DFT results

Zn3YN3 (P63/m) by DFT-HSE06 → formation energy -0.46 eV per atom
calcium selenogallate (I422) by r2SCAN+rVV10 → formation energy -1.14 eV per atom
Mg2Ti3Ta2O13 (Pm), no spin by DFT-PBE → volume 12.3 Å³ per atom
aluminum thallium sulfate (R-3m) by r2SCAN+rVV10 → volume 13.4 Å³ per atom
aluminium oxybromide (Pca21) by DFT-PBE → net magnetic moment 0.00 μB per atom
CdTe2 (Pa-3) by DFT-r2SCAN → shear modulus 16 GPa, Young's modulus 43 GPa
Cu2AsO4F (C2/c) by DFT-r2SCAN → largest altermagnetic splitting 0.21 eV, mean altermagnetic splitting 0.047 eV, lead of the best altermagnetic order over the best other 1.3 meV per magnetic atom
CsAlI4 (Pnma) by HSEsol → net magnetic moment 0.00 μB per atom
YCa2H7 (I4/mmm) by r2SCANh → calculated band gap 0.91 eV
CuK3S2 (Ibam) by HSEsol → calculated band gap 2.96 eV
Fe3RbO6 (P63/m), element: Fe by PBEsol+U+V (U and V by linear response) → band gap by PBEsol+U+V 1.08 eV
Cs3SeI (Pnma) by DFT-HSE06 → calculated least direct gap 2.11 eV
Pd2RuSc3Y3 (P-62m) by DFT-PBE → formation energy -0.57 eV per atom
potassium tetrachlorochromate(II) (Cmce) by DFT-PBE → largest atomic moment 3.41 μB, magnetisation 0.24 T, lead of parallel spins over the best other order 0.0 meV per magnetic atom
Ti2LiO4 (Imm2), element: Li by the filling of voids (a learned potential's choice of filling) → Li atoms taken up per formula unit 1
GaPdRhUGe (P4/nmm) by DFT-r2SCAN → formation energy -0.66 eV per atom
FeMn2NiO6 (R3) by DFT-r2SCAN → formation energy -1.80 eV per atom
CuKO (Cmcm) by DFT-r2SCAN → formation energy -1.07 eV per atom
FeLuSi (Pnma) by DFT-r2SCAN → calculated band gap 0.00 eV
Sm7Rh3 (P63mc) by DFT-r2SCAN (remark: 4f moments left out; the magnetic order is undecided) → largest atomic moment 0.05 μB, magnetisation 0.02 T, size of the spin polarisation at Fermi level 11 %
Cs2SiSe4 (C2/m) by DFT-r2SCAN → volume 36.5 Å³ per atom [measured: volume = 35.12 Å³/atom (298 K, diffraction)]
orthorhombic TiY2O5 by DFT-HSE06 → calculated least direct gap 5.40 eV, density 4.76 g/cm³, energy above competing phases -29 meV/atom
GaLiGe (F-43m) by DFT-r2SCAN → volume 17.5 Å³ per atom [measured: GaLiGe (P63mc): volume = 17.07 Å³/atom (diffraction)]
AlCuV (P63/mmc) by DFT-r2SCAN → volume 13.8 Å³ per atom